DFT results

ordered Cs₀.₅RbNa₁.₅P (#166)
functional: GGA-PBEsol
volume: 35.0 Å3/atom

Gd2S3-type Sc2O3 (Pnma)
functional: r²SCAN
volume: 10.3 Å3/atom
measured: Sc2O3 (Ia-3): volume = 11.89 Å³/atom (296 K, diffraction)

InGaS₂Se (#8), under biaxial strain of +0.75% in the (001) plane
functional: r²SCAN+SOC
volume: 25.5 Å3/atom

HgZn3S4 (Cm), at 1.5 GPa
functional: HSE
volume: 20.9 Å3/atom

ThCr2Si2-type LaCo₂P₂ (#139), 2 GPa
functional: GGA-PBEsol
volume: 15.2 Å3/atom

rubidium gold copper selenide Rb₂AuCuSe₂ (#12)
functional: r²SCAN
volume: 34.3 Å3/atom

hafnium tungsten titanium silicide HfWTi₂Si₄ (#6)
functional: PET-OMat-S (machine-learned potential)
volume: 15.2 Å3/atom

barium lithium gold arsenide Ba₂LiAuAs₂ (#187), under biaxial strain of +2% in the (10-10) plane
functional: PET-OMat-S (machine-learned potential)
volume: 28.8 Å3/atom

LaZnAl intermetallic (#44), under biaxial strain of -2% in the (001) plane
functional: HSE
volume: 22.8 Å3/atom

LiPd2Cu9 (P-3m1)
functional: r²SCAN+rVV10
volume: 12.0 Å3/atom

CaLa2Cd3 (P4/mmm)
functional: r²SCAN+SOC
volume: 29.6 Å3/atom

CaYNO (#123)
functional: HSE
volume: 14.2 Å3/atom